First-principles data

DFT-PBEsol gives orthorhombic La4NiO8 (Cmmm) (+0.5% uniaxial deformation along [001]) a volume per atom of 13.4 Å3/atom.
r2SCAN+D3(BJ) predicts that orthorhombic C3H20N4O10 (Fmm2) (at 3 GPa) has a volume per atom of 7.2 Å3/atom. In experiments on C3H20N4O10 (Fmm2) at ambient pressure, the volume is 8.10 Å³/atom (diffraction).
r2SCAN+D3(BJ) gives trigonal Sn2TeO6 (P-31m) a volume per atom of 13.9 Å3/atom.
DFT-PBEsol predicts that BaMoF6 (R-3) has a volume per atom of 22.8 Å3/atom.
DFT-PBEsol predicts that RbNaO6 (C2/m) has a volume per atom of 15.1 Å3/atom.
DFT-PBEsol gives monoclinic ZrSi6C3Ge4 (Cm) a volume per atom of 15.1 Å3/atom.
CHGNet 0.3.0 (machine-learned potential) gives trigonal Ag8Li (P-3m1) (-1.5% uniaxial deformation along [0001]) a volume per atom of 17.6 Å3/atom.
PET-OMat-S (machine-learned potential) gives orthorhombic Ba4NiAgO8 (Cmmm) (-1% uniaxial deformation along [100]) a volume per atom of 16.1 Å3/atom.
DFT-r2SCAN predicts that trigonal CaScMn2Ge2 (P-3m1) (moments aligned in the same direction) has a volume per atom of 19.6 Å3/atom.
DFT-PBEsol predicts that WCu3 (Fm-3m) (-3.6% biaxial strain in the (001) plane) has a volume per atom of 12.5 Å3/atom.
DFT-r2SCAN gives orthorhombic CoRhAs2 (Pmn21) a volume per atom of 14.5 Å3/atom.
MS-B86bl gives ZrNiSi2 (Cmcm) a volume per atom of 14.6 Å3/atom.
DFT-PBEsol predicts that tetragonal Ni5PdIn2 (I4/mmm) has a volume per atom of 13.1 Å3/atom.
DFT-PBEsol gives rhombohedral Sc4IrCoNi2 (R-3m) a volume per atom of 15.3 Å3/atom.
BEEF-vdW gives Ta2W3Pb (Cmmm) a volume per atom of 17.9 Å3/atom.
rVV10 predicts that monoclinic C3H9ClGe (P21/m) has a volume per atom of 10.9 Å3/atom.
r2SCAN+rVV10 gives cubic CTe2 (Pa-3) a volume per atom of 35.3 Å3/atom.
rMS-RPBEl predicts that tetragonal CaLaAg (I4mm) has a volume per atom of 32.4 Å3/atom.
PET-OMAD-S+D3(BJ) (machine-learned potential) predicts that cinnabar HgTe has a volume per atom of 27.6 Å3/atom. As measured, HgTe (F-43m) has a volume of 33.50 Å³/atom (diffraction).
DFT-HSE06 gives triclinic Al5GaN5As (P1) (+1.2% (001) biaxial strain) a volume per atom of 12.3 Å3/atom.
DFT-PBEsol gives orthorhombic Ta2TiMoSi4 (Pmm2) (-0.5% uniaxial deformation along [010]) a volume per atom of 15.1 Å3/atom.
MS-PBEl predicts that tetragonal CaCrCoC2 (I-4m2) has a volume per atom of 12.5 Å3/atom.
MS-B86bl predicts that cubic Cu3AsS4 (P-43m) (+1% uniaxial deformation along [001]) has a volume per atom of 18.6 Å3/atom. Experiment gives unstrained Cu3AsS4 (Pmn21) a volume of 18.27 Å³/atom (diffraction).
DFT-HSE06 gives orthorhombic FeCu4CoAl6 (Amm2) a volume per atom of 12.5 Å3/atom.